Calculated properties

When orthorhombic Os₂SnGe₂ (Pbcn, no. 60) is calculated with HSE, the computed bandgap energy is 0.60 eV.
When HoMnO3 (Pnma) is calculated with r²SCAN (remark: 4f levels left out), the computed bandgap energy is 0.91 eV. Experimentally, HoMnO3 (P63cm) has an optical gap of 1.35 eV (powder, absorption edge).